DFT results

HSE06 run on hexagonal CdTe, optimized starting from the Cmc2_1 phase finished: calculated band-gap energy = 1.40 eV; vs experiment: CdTe (wurtzite, P63mc): band gap = 1.53 eV (nanostructure, micro-photoluminescence)